{"formula": "tetragonal ScSi2TaO8", "sg": "I-4m2", "case": "point defect V_O× (site 1 of 2), relative to the pure elements, supercell of 36 atoms", "xc": "MACE-MPA-0 (machine-learned potential)", "defect formation enthalpy ΔH_f [eV]": 5.6}
{"formula": "Zr2Ti3N5", "sg": "C2/m", "xc": "DFT-PBE", "enthalpy of formation [eV/atom]": -1.7}
{"formula": "cubic ordered SrTe0.75S0.25", "sg": "Pm-3m", "case": "point defect Ba_Sr (next to 6 Te), sublattice concentration 1/16", "xc": "DFT-r2SCAN", "a-axis lattice constant [Å]": 6.595, "average distance from the dopant site to its 6 nearest neighbors [Å]": 3.363, "volume change per atom [%]": 1.280}
{"formula": "(100)-oriented Cu2Sb-type manganese aluminum germanide surface", "sg": "P4/nmm", "case": "9.7 Å thick film", "xc": "rev-vdW-DF2", "mean density of states in a window of roughly ±0.2 eV centred on E_F [states/eV per atom]": 0.569, "electron spin polarization in an energy window around E_F [%]": -12.16, "maximum local spin moment [Bohr magnetons]": 2.648}
{"formula": "Sn3TeSe5", "case": "2D slab", "xc": "PBEsol+D3(BJ)", "remark": "doubtful", "average electron effective mass [m0]": 0.31}
{"formula": "(10-10)-oriented hexagonal hafnium silicate surface", "sg": "P63mc", "case": "5.1 Å thick film", "xc": "DFT-HSE06", "theoretical E_g (direct) [eV]": 6.068}
{"formula": "(010)-oriented monoclinic HfMoO5 surface", "sg": "Cm", "case": "3.8 Å thick film", "xc": "DFT-PBEsol", "VBM depth below vacuum [eV]": 6.8}
{"formula": "bct indium", "xc": "DFT-r2SCAN", "V/N [Å³/atom]": 26, "measured": "volume = 26.02 Å³/atom (diffraction)"}
{"formula": "(11-20)-oriented rhombohedral W6Mo surface", "sg": "R-3", "case": "17.9 Å thick film", "xc": "MS2", "remark": "doubtful: it includes the strain energy of another functional's geometry", "surface energy [J/m2]": 4.0}
{"formula": "(110)-oriented tetragonal Fe2CoNi surface", "sg": "P4/mmm", "case": "6.0 Å thick film", "xc": "BLYP", "magnetic moment per atom [μB per atom]": 2.0}
{"formula": "W", "sg": "Im-3m", "case": "(311) surface, 5.8 Å film", "xc": "DFT-PBE", "WF [eV]": 4.1, "measured": "work function = 4.55 eV ((311) face, 300 K, thermionic electron beam method)"}
{"formula": "paraelectric cesium dihydrogen phosphate", "case": "point defect Ge_P, sublattice concentration 1/4", "xc": "DFT-PBE", "a-axis lattice constant [Å]": 5.085, "length of lattice vector b [Å]": 6.553, "cell parameter along the c axis [Å]": 8.122, "average distance from the dopant site to its 4 nearest neighbors [Å]": 1.772, "volume change per atom [%]": 6.643}
{"formula": "(11-20)-oriented trigonal Ge2SiC surface", "sg": "P3m1", "case": "9.0 Å thick film", "xc": "RPBE", "VBM depth below vacuum [eV]": 4.5}
{"formula": "beta-Si3N4", "sg": "P63/m", "case": "(0001) surface, 4.4 Å film", "xc": "DFT-PBEsol", "VBM depth below vacuum [eV]": 5.7}
{"formula": "LiBeAs", "sg": "P4/nmm", "case": "(100) surface, 9.4 Å film", "xc": "r2SCAN+D3(BJ)", "theoretical VBM–CBM gap [eV]": 1.4}
{"formula": "(110)-oriented zinc-blende gallium phosphide surface", "sg": "F-43m", "case": "11.5 Å thick film", "xc": "DFT-PBEsol", "VBM depth below vacuum [eV]": 5.3, "measured": "ionisation energy = 5.95 eV ((110) face)"}
{"formula": "SbAsI6", "sg": "R3", "case": "sheet, 2 layers", "xc": "r2SCAN+rVV10", "theoretical VBM–CBM gap [eV]": 2.2}
{"formula": "NiFe", "sg": "Cmmm", "xc": "DFT-PBE", "a-axis lattice constant [Å]": 3.590, "length of lattice vector b [Å]": 10.76, "cell parameter along the c axis [Å]": 3.529}
{"formula": "orthorhombic TiNbSi4", "sg": "Amm2", "xc": "PET-OMAD-S (machine-learned potential)", "enthalpy of formation [eV/atom]": -0.6}
{"formula": "hexagonal NbMoS4", "sg": "P-6m2", "case": "point defect Bi_Mo, sublattice concentration 1/4", "xc": "PBE+D3(BJ)", "energy of substitution [eV]": 5.2}
{"formula": "(11-20)-oriented WC-type molybdenum monocarbide surface", "case": "8.7 Å thick film", "xc": "DFT-PBE", "WF [eV]": 4.2, "measured": "MoC (phase not stated): work function = 3.8 eV"}
{"formula": "Sr2MgH6", "sg": "P-3m1", "case": "neutral H vacancy, 27-atom cell", "xc": "PW91", "remark": "doubtful", "total spin magnetic moment of the cell [Bohr magnetons]": 1}
{"formula": "fcc lithium", "xc": "DFT-PBEsol", "V/N [Å³/atom]": 20, "measured": "volume = 21.35 Å³/atom (diffraction)"}
{"formula": "cubic MgZnIn4O8", "sg": "F-43m", "xc": "MACE-MPA-0 (machine-learned potential)", "enthalpy of formation [eV/atom]": -1.8}
{"formula": "tetragonal Zn5S2Se2Te", "sg": "I-4m2", "xc": "PET-OMat-S (machine-learned potential)", "enthalpy of formation [eV/atom]": -0.7}
{"formula": "(11-20)-oriented rhombohedral LiNbS3 surface", "sg": "R-3", "case": "9.2 Å thick film", "xc": "DFT-PBEsol", "electron affinity (EA) [eV]": 5.5}
{"formula": "orthorhombic Hf2ZrTiO8", "sg": "C222", "xc": "DFT-PBEsol", "remark": "doubtful", "hole conductivity effective mass (directional harmonic mean) [m0]": 2.791}
{"formula": "rhombohedral tungsten carbide", "sg": "R3m", "case": "point defect V_C× (site 1 of 2), C-rich limit, 28-atom supercell", "xc": "PET-MAD-S 1.6 (machine-learned potential)", "remark": "doubtful: it includes the strain energy of another functional's geometry", "defect formation enthalpy ΔH_f [eV]": -0.4}
{"formula": "NiSb2", "sg": "Pnnm", "case": "Pb substituting for Sb, 1 in 16", "xc": "revPBE", "remark": "doubtful: it includes the strain energy of another functional's geometry", "energy of substitution [eV]": 0.4}
{"formula": "(11-20)-oriented rhombohedral alumina surface", "sg": "R3m", "case": "7.5 Å thick film", "xc": "DFT-PBEsol", "surface energy [J/m2]": 1.7, "measured": "Al2O3 (phase not stated): mean surface energy = 0.905 J/m² (face)"}
{"formula": "TaNbGa6", "sg": "C2/m", "case": "(010) surface, 5.7 Å film", "xc": "DFT-PBE", "surface energy [J/m2]": 1.5}
{"formula": "tetragonal germanium dioxide", "xc": "PBE+D3", "remark": "doubtful: it includes the strain energy of another functional's geometry", "enthalpy of formation [eV/atom]": -1.7, "measured": "formation enthalpy = -580.2 kJ/mol (crII, 298.15 K)"}